Simulation summary

Crystal	Symmetry	Case	experimental value	Theory	Result
Cu₃Mo	#187	-	-	GGA-PBE	calculated density 9.066 g/cm^3; average nearest-neighbour interatomic distance 2.592 angstrom; unit cell dimension a 2.642 angstrom; unit-cell edge length c 8.686 angstrom; average distance from the Cu site to its 12 nearest neighbors 2.635 angstrom
rock-salt NbC	#225	under biaxial strain of -2.4% in the (001) plane, other dimensions fixed	-	GGA-PBEsol	average nearest-neighbour interatomic distance 2.168 angstrom; shortest C–neighbor distance in the first coordination shell 2.168 angstrom; longest C bond length in the first coordination shell 2.221 angstrom
Al₄RuCuNbTi	#115	-	-	PET-OMAD-S (machine-learned potential)	average volume per atom 14.8 Å^3/atom
Cd2Hg3Se3Te2	R3m	-	-	MACE-MPA-0 (machine-learned potential)	bulk elastic modulus 37 GPa
NiPSe3	R3	+0.75% biaxial strain in the (0001) plane	unstrained NiPSe3 (C2/m): optical gap 1.2 eV	TASK	theoretical band gap 1.32 eV
GaAlCO	#160	at p = 20 GPa	-	RPBE	average volume per atom 11.0 Å^3/atom
sederholmite (NiSe)	-	at p = 5 GPa	NiSe (P63/mmc) at ambient pressure: volume 15.55 Å³/atom (diffraction)	GGA-PBEsol	average volume per atom 14.3 Å^3/atom
ordered In₀.₅Al₀.₅N	#31	at p = 3 GPa	-	GGA-PBE	average volume per atom 12.8 Å^3/atom